Computed values

- rhombohedral Bi [R-3m], (11-20) surface, 9.1 Å film: PBEsol (remark: doubtful) density of states within about 0.2 eV of the Fermi energy 0.261 states/eV per atom
- Zn2SSe [P3m1], neutral Zn interstitial, 36-atom cell: PBEsol largest host-atom relaxation distance 0.133 Å
- Fe2AlB2 MAB phase, (100) surface plane, film thickness 5.8 Å: PBEsol total magnetic moment per atom 0.44 μB per atom
- rhombohedral magnesium zinc selenide (MgZnSe2) [#160]: PBEsol+D3 orientationally averaged effective hole mass (harmonic average) 0.328 m_0, G_VRH 17.95 GPa, Hill-averaged Young's modulus 48.87 GPa, elastic stiffness constant C11 87.85 GPa, elastic stiffness constant C12 45.39 GPa
- stishovite (SiO2), (100) surface plane, film thickness 6.3 Å: r2SCAN ionisation energy 9.16 eV; vs measured: SiO2 (amorphous): ionisation energy = 9.4 eV
- hexagonal ThHfPd6 intermetallic [#194]: MACE-MPA-0 (machine-learned potential) volume per atom 17.5 Å³ per atom
- monoclinic In4Se3S [#8], freestanding sheet, 1-layer slab: PBE+D3(BJ) (remark: doubtful) conduction band minimum below the vacuum level 4.32 eV
- AlGa2N3 [Cmc21]: HSE06@PBE theoretical bandgap 4.01 eV; vs measured: AlGa2N3 (alloy, P63mc): band gap = 4.09 eV (film, photoluminescence peak)
- rutile HfO2: PET-OMat-S (machine-learned potential) volume per atom 12.7 Å³ per atom; vs measured: HfO2 (P21/c): volume = 11.53 Å³/atom (diffraction)
- monoclinic vanadium tin selenide (VSnSe4) [#12]: PBE+D3(BJ) total magnetic moment per atom 0.13 μB per atom
- NbSSe, phosphorus replacing selenium (P_Se) in a sheet, with 14.3% phosphorus: r²SCAN+rVV10 (remark: doubtful: the cells may differ in a second way, such as a distortion that only some of them made, so their differences needn't come from the stated change) density of states within about 0.4 eV of the Fermi energy 0.558 states/eV per atom
- alpha-Al2O3, (0001) surface plane, film thickness 8.7 Å: HSE06@PBE theoretical lowest direct bandgap 6.370 eV; vs measured: bulk Al2O3 (α (corundum), R-3c): band gap = 9.0 eV (approximate value)
- Ge2Si3 [Cm]: PBEsol a-axis lattice constant 6.759 Å, lattice parameter b 19.52 Å, length of lattice vector c 3.910 Å
- rhombohedral GaBAsSb [#160], (11-20) surface plane, film thickness 3.8 Å: LDA mean nearest-neighbour (NN) spacing 2.136 Å, separation of the film's two opposite outermost atomic planes 2.570 Å, shortest nearest-neighbor distance 1.995 Å
- tetragonal Fe2CoNi intermetallic [#123]: PBEsol total magnetic moment per atom 1.97 μB per atom
- rhombohedral sodium indium selenide (NaInSe2) [#166], (11-20) surface plane, film thickness 6.0 Å: HSE06@PBE theoretical bandgap 1.81 eV